Task: estimate the HSEsol result for monoclinic InAl5Se8 in C2.
Answer: total magnetic moment per atom 0.0 μB/atom

Task: estimate the r²SCANh result for monoclinic Li4Ba3Sn2N6 in C2/m.
Answer: calculated minimum direct energy gap 2.70 eV, calculated band gap with SOC 2.65 eV, D_calc 5.39 g cm⁻³ and decomposition energy (negative if stable) 67 meV/atom

Q: What does r²SCAN+U give for Li9V15O32 in P-1?
A: The heat of formation is -2.5 eV/atom.

Q: What does DFT-PBE give for cubic Ni2Se in Fm-3m?
A: The volume is 14 Å^3/atom.

Q: What does r²SCAN+rVV10 give for Na2CaAs in F-43m?
A: The D_calc is 2.76 g cm⁻³, the E_coh is 2.35 eV/atom and the DOS at EF is 0.402 per eV per atom.

Task: estimate the DFT-r2SCAN result for orthorhombic Ti2Fe2GeAs in Pmc2_1.
Answer: D_calc 6.93 g cm⁻³, decomposition energy (negative if stable) 16 meV/atom, E_coh 4.84 eV/atom and DOS at EF 0.53 per eV per atom

Q: What does DFT-PBE give for orthorhombic Eu3Ga8 in Immm?
A: The calculated band gap is 0.0 eV.

Q: What does DFT-r2SCAN give for cubic Ca2Ga in Fm-3m (non-spin-polarized)?
A: The heat of formation is -0.3 eV/atom.

Experiment gives NaO (P-62m) a volume of 12.48 Å³/atom (diffraction) and a formation enthalpy of -510.9 kJ/mol for Na2O2, or -1.324 eV/atom (298 K).
Q: What does a learned potential, on a structure that the potential relaxed and DFT didn't give for hexagonal NaO in P-62m?
A: The V_MLIP (MLIP-relaxed geometry, not DFT-relaxed) is 12.12 Å^3/atom, the MLIP formation energy (MLIP-relaxed structure, no DFT relaxation) is -1.286 eV/atom and the MLIP energy above competing phases (MLIP-relaxed structure, no DFT relaxation) is -140 meV/atom.

Task: estimate the r²SCAN+U result for triclinic Hg2FeWO6 in P-1.
Answer: maximum atomic magnetic moment μ_max 3.48 μB, saturation magnetic polarisation Js 0.00 T and energetic preference for ferromagnetism over the lowest-lying alternative ordering -6 meV per magnetic atom

Task: estimate the r²SCAN+rVV10 result for tetragonal RbSc2I2F5 in I4/mmm.
Answer: heat of formation -3.3 eV/atom

Q: What does DFT-r2SCAN give for orthorhombic Ba3Nb2Tc2O12 in Amm2?
A: The maximum atomic magnetic moment μ_max is 1.48 μB, the saturation magnetic polarisation Js is 0.00 T and the energetic preference for ferromagnetism over the lowest-lying alternative ordering is -398.7 meV per magnetic atom.

Q: What does r²SCAN+U give for monoclinic Sr2CoRhO6 in C2/m?
A: The heat of formation is -2.0 eV/atom.

Task: estimate the r²SCAN+U result for trigonal Ca7Fe2O10 in P-3m1.
Answer: maximum atomic magnetic moment μ_max 3.70 μB, saturation magnetic polarisation Js 0.00 T and energetic preference for ferromagnetism over the lowest-lying alternative ordering -124 meV per magnetic atom

Task: estimate the r²SCAN+D4 result for orthorhombic SbICl2 in Pnma.
Answer: D_calc 3.88 g cm⁻³

Q: What does DFT-r2SCAN give for tetragonal Tl2Sr2CoO7 in P-42_1m?
A: The volume is 17 Å^3/atom.

Q: What does r²SCAN+U give for CuNiF6 in P21/c?
A: The volume is 11 Å^3/atom.

Task: estimate the DFT-HSE06 result for SrBeP4O12 in C2.
Answer: volume 15 Å^3/atom

Q: What does DFT-r2SCAN give for hexagonal LiBH4 in P6_3mc?
A: The volume is 9 Å^3/atom.

Q: What does DFT-HSE06 give for Rb4BeP2 in R-3m?
A: The calculated minimum direct energy gap is 1.75 eV.

Q: What does DFT-r2SCAN give for triclinic Cs3MnO3 in P-1?
A: The maximum atomic magnetic moment μ_max is 2.99 μB, the saturation magnetic polarisation Js is 0.00 T and the energetic preference for ferromagnetism over the lowest-lying alternative ordering is -42 meV per magnetic atom.

Q: What does DFT-PBE give for monoclinic Mg3(BO3)I3 in P2_1?
A: The volume is 30 Å^3/atom.

Q: What does DFT-PBE give for orthorhombic SmMn2SiC in Cmcm?
A: The heat of formation is -0.4 eV/atom.

Q: What does r²SCAN+rVV10 give for orthorhombic Ag2HgSiTe4 in Pmn2_1?
A: The D_calc is 6.41 g cm⁻³, the decomposition energy (negative if stable) is 8 meV/atom and the E_coh is 2.84 eV/atom.

Q: What does DFT-r2SCAN give for triclinic K2Be5H12 in P1 (non-spin-polarized)?
A: The D_calc is 1.09 g cm⁻³ and the E_coh is 2.77 eV/atom.

Task: estimate the DFT-HSE06 result for hexagonal TlAgSe in P-62m.
Answer: calculated band gap 0.0 eV

Task: estimate the DFT-r2SCAN result for monoclinic AcSiO2N in P2_1.
Answer: D_calc 6.65 g cm⁻³, decomposition energy (negative if stable) 46 meV/atom and E_coh 6.50 eV/atom

In the lab, AlAs (F-43m) shows a formation enthalpy of -116.3 kJ/mol (298.15 K).
Task: estimate the DFT-HSE06 result for zinc-blende AlAs in F-43m.
Answer: heat of formation -0.6 eV/atom

Task: estimate the DFT-r2SCAN result for stannite Cu2CoSiS4.
Answer: maximum atomic magnetic moment μ_max 2.28 μB, saturation magnetic polarisation Js 0.00 T and energetic preference for ferromagnetism over the lowest-lying alternative ordering -26 meV per magnetic atom

Experiment gives BaAg2GeS4 (I-42m) a band gap of 2.12 eV (tetragonal).
Task: estimate the DFT-HSE06 result for tetragonal BaAg2GeS4 in I-42m.
Answer: calculated band gap 1.7 eV

Task: estimate the the Bethe-Salpeter equation (on r²SCAN's bands, from HSE06's gap) result for monoclinic LiGeTaO5 in Cc (gap: HSE06).
Answer: optical gap (first bright exciton, based on the HSE06 fundamental gap) 4.67 eV

Task: estimate the r²SCAN+rVV10 result for tetragonal CsTl3Cl4 in P4/mmm.
Answer: heat of formation -1.5 eV/atom